tetragonal BaCaTi2O6 (P4/mmm, #123)
functional: MACE-MPA-0 (machine-learned potential)
formation energy from the elements: -3.23 eV/atom

Ti4AlN3 MAX phase
functional: PET-MAD-S 1.6 (machine-learned potential)
formation energy from the elements: -1.67 eV/atom

monoclinic NbSiC2 (Cm, #8)
functional: DFT (LDA)
formation energy from the elements: 0.05 eV/atom

MgTe (Fm-3m), started as P3121
functional: PBE+D3(BJ)
formation energy from the elements: -0.84 eV/atom
experiment: MgTe (phase not stated): formation enthalpy -209.3 kJ/mol (298.15 K)

tetragonal AgSrAs (P42/mmc, #131)
functional: DFT (LDA)
remark: doubtful: it includes the strain energy of another functional's geometry
formation energy from the elements: -0.50 eV/atom

cubic Ni2RuGe (Fm-3m, #225)
functional: DFT-PBE
formation energy from the elements: 0.09 eV/atom

orthorhombic Mg9Tb11Ni4 (Cmmm, #65)
functional: DFT-PBE
formation energy from the elements: -0.22 eV/atom

trigonal Hg6S2Se3Te (P3m1, #156)
functional: MACE-MPA-0 (machine-learned potential)
formation energy from the elements: -0.17 eV/atom

WMoSe2Te2 (P3m1)
functional: DFT-PBE
remark: doubtful: it includes the strain energy of another functional's geometry
formation energy from the elements: -0.31 eV/atom

orthorhombic TiPtSi2 (Pmmm, #47)
functional: PET-MAD-S 1.6 (machine-learned potential)
remark: doubtful
formation energy from the elements: -0.62 eV/atom

tetragonal BaCaZr2O6 (P4/mmm, #123)
functional: DFT-PBE
remark: doubtful: it includes the strain energy of another functional's geometry
formation energy from the elements: -3.39 eV/atom

hexagonal MoC2 (P6222, #180)
functional: DFT-PBEsol
formation energy from the elements: 1.13 eV/atom

tetragonal ScPtSn2 (P4/mmm, #123)
functional: DFT-PBEsol
formation energy from the elements: -0.63 eV/atom

tetragonal Ir2NiSi6 (I4/mmm, #139)
functional: DFT-r2SCAN
formation energy from the elements: -0.49 eV/atom

NaHgP (P63mc)
functional: DFT-PBEsol
formation energy from the elements: -0.20 eV/atom

trigonal Bi2MnGeTe5 (P3m1, #156)
functional: DFT-PBEsol
remark: doubtful: it includes the strain energy of another functional's geometry
formation energy from the elements: -0.13 eV/atom

rhombohedral AlP (R-3m, #166)
functional: DFT-PBE
formation energy from the elements: -0.35 eV/atom
experiment: AlP (F-43m): formation enthalpy -164.5 kJ/mol (298 K, relative to white phosphorus)

hexagonal TiCu (P63/mmc, #194)
functional: DFT-PBE
formation energy from the elements: 0.34 eV/atom
experiment: TiCu (P4/nmm): formation enthalpy -19.2 kJ/mol (powder, high-temperature calorimetry)

tetragonal HfWO4 (P4/mmm, #123)
functional: DFT-r2SCAN
remark: doubtful: it includes the strain energy of another functional's geometry
formation energy from the elements: -2.67 eV/atom

monoclinic In2GaN3 (Pm, #6)
functional: PET-MAD-S 1.6 (machine-learned potential)
formation energy from the elements: -0.25 eV/atom

Mg2LaNbO6 (C2/m)
functional: AM05
formation energy from the elements: -2.77 eV/atom

monoclinic VAu4Cd (P21, #4)
functional: DFT-PBE
formation energy from the elements: 0.01 eV/atom

tetragonal RuIrGeSi (P4mm, #99)
functional: DFT-PBE
remark: doubtful: it includes the strain energy of another functional's geometry
formation energy from the elements: -0.28 eV/atom

tetragonal Ba2LaCu2NbO8 (P4/mmm, #123)
functional: DFT-PBE
remark: doubtful: it includes the strain energy of another functional's geometry
formation energy from the elements: -2.40 eV/atom